Computed values

According to r2SCAN+U+rVV10, CuFe5O8 in F-43m has a net magnetic moment of 1.07 μB/atom. Measurements on Cu0.5Fe2.5O4 (alloy, Fd-3m) find a saturation moment per atom of 0.7 μB (saturation magnetization at 10 K).